Calculations on NbW4Mo5 [P4/mmm] (+2% uniaxial strain along [001]) with r2SCAN+rVV10 yield an electronic DOS in a window of about ±0.2 eV centered on the Fermi energy of 0.576 states/eV per atom.
With mBEEF, we obtain for Sr2Pt3LiAs4 [P-4m2] (on the lattice of Sr2Pt3LiSb4) (remark: doubtful) an electronic DOS in a window of about ±0.2 eV centered on the Fermi energy of 0.357 states/eV per atom.
Calculations on Nb5Ir4Pd [P4/mmm] (-1% uniaxial strain along [001]) with MS0 yield an electronic DOS in a window of about ±0.2 eV centered on the Fermi energy of 0.776 states/eV per atom.
Calculations on AuIn4P2 [C2/m] with DFT (PBEsol) yield an electronic DOS in a window of about ±0.2 eV centered on the Fermi energy of 0.345 states/eV per atom.
With HSE12, we obtain for TiZr2C2 [Immm] (+3% biaxial strain in the (001) plane, other dimensions held) an electronic DOS in a window of about ±0.2 eV centered on the Fermi energy of 0.373 states/eV per atom, an energy difference ΔE with respect to the unstrained lattice of 35.54 meV/atom and a mean in-plane stress (negative in compression) of 12.46 GPa.
With DFT (PBEsol), we obtain for NbCu7 [Fm-3m] (remark: doubtful) an electronic DOS in a window of about ±0.2 eV centered on the Fermi energy of 0.664 states/eV per atom and a largest single-site spin moment (m_max) of 0.811 μ_B.
With rMS-RPBEl, we obtain for TaNi4Al5 [P4/mmm] (+1% biaxial strain in the (001) plane) an electronic DOS in a window of about ±0.2 eV centered on the Fermi energy of 0.412 states/eV per atom, an energy difference ΔE with respect to the unstrained lattice of 1.369 meV/atom and a mean in-plane stress (negative in compression) of 2.109 GPa.
Calculations on UPTe [P4/nmm] with HSE06 hybrid DFT (remark: doubtful: it relaxed to a cell whose proportions differ from the given one's by over 8%) yield an electronic DOS in a window of about ±0.2 eV centered on the Fermi energy of 0.258 states/eV per atom, a near-E_F spin polarization of 26.46 % and a largest single-site spin moment (m_max) of 1.948 μ_B. Experiment gives UPTe (I4/mmm) an ordered moment of 1.44 μB (for U, 4.2 K, neutron powder diffraction).